Calculated properties

1. Cu2AlInO4 (P2/m): HSE06 cell length a 5.399 Å, b-axis lattice constant 3.072 Å, c-axis lattice parameter 5.982 Å, crystallographic density D$_x$ 5.859 g/cm³, average nearest-neighbor distance ⟨d$_{NN}$⟩ 1.890 Å, average bond length from In to its 6 closest atoms 2.149 Å
2. TiMo$_2$AlC$_2$ MAX phase: r²SCAN cell length a 2.988 Å, c-axis lattice parameter 18.74 Å [expt.: a = 2.997, c = 18.661 Å (powder XRD)]
3. trigonal AuCuSn$_2$ (P3m1), Sb atom occupying a Sn lattice site (SbSn) (site 1 of 8), substitution level 1/24: r²SCAN cell length a 4.259 Å, c-axis lattice parameter 21.11 Å, mean dopant-site bond length (CN = 6) 2.798 Å, relative change in volume per atom 0.174 %
4. Nb5Te4 (I4/m): r²SCAN cell length a 10.37 Å, c-axis lattice parameter 3.720 Å [expt.: a = 10.231, c = 3.719 Å (Ti5Te4 type)]
5. monoclinic CuInGa$_3$ (P2$_1$/m): r²SCAN cell length a 6.348 Å, b-axis lattice constant 3.938 Å, c-axis lattice parameter 7.626 Å, crystallographic density D$_x$ 7.238 g/cm³, average nearest-neighbor distance ⟨d$_{NN}$⟩ 2.572 Å, ∠(a, c) of the conventional cell 111.1 deg
6. B2 TiRu (Pm-3m), Mn atom occupying a Ru lattice site (MnRu), substitution level 1/16: r²SCAN cell length a 3.061 Å, mean dopant-site bond length (CN = 8) 2.617 Å, relative change in volume per atom -0.564 %
7. cubic Nb$_6$AlGa (Pm-3): r²SCAN cell length a 5.168 Å
8. chalcopyrite zinc tin diphosphide (I-42d), Y atom occupying a Sn lattice site (YSn), substitution level 1/8: PBEsol cell length a 5.614 Å, c-axis lattice parameter 11.44 Å, mean dopant-site bond length (CN = 4) 2.662 Å, relative change in volume per atom 1.084 %